DFT results

Calculations on zinc-blende InP (space group F-43m) with PBE+D3(BJ) yield a V/N of 25.6 Å^3/atom. Experimentally, it has a volume of 25.27 Å³/atom (diffraction).
With GGA-PBEsol, we obtain for cubic FePd (space group No. 221) (remark: not the ground state) a V/N of 13.5 Å^3/atom.
Calculations on tetragonal NiZrSi2 (space group No. 123) with LAK yield a V/N of 14.7 Å^3/atom.
With r²SCAN, we obtain for cubic HfSr2GeO6 (space group No. 225) a V/N of 12.3 Å^3/atom.
With PET-OMat-S (machine-learned potential), we obtain for cubic SnSi7 (space group No. 215) a V/N of 22.0 Å^3/atom.
With PET-OMAD-S (machine-learned potential), we obtain for trigonal ZnSiSb2 (space group No. 156) a V/N of 27.3 Å^3/atom.
Calculations on tetragonal ZrSiS (zirconium silicon sulfide) (space group No. 129) (biaxially strained by +1.2% in the (001) plane) with MACE-MPA-0+D3(BJ) (machine-learned potential) yield a V/N of 16.6 Å^3/atom. Experiment gives unstrained ZrSiS (P4/nmm) a volume of 16.95 Å³/atom (diffraction).
With r²SCAN, we obtain for orthorhombic YAlO3 (yttrium monoaluminate) (space group No. 74) (uniaxial [100] strain of -1.5%) a V/N of 10.0 Å^3/atom. Measurements on unstrained YAlO3 (P63/mmc) find a volume of 12.34 Å³/atom (diffraction).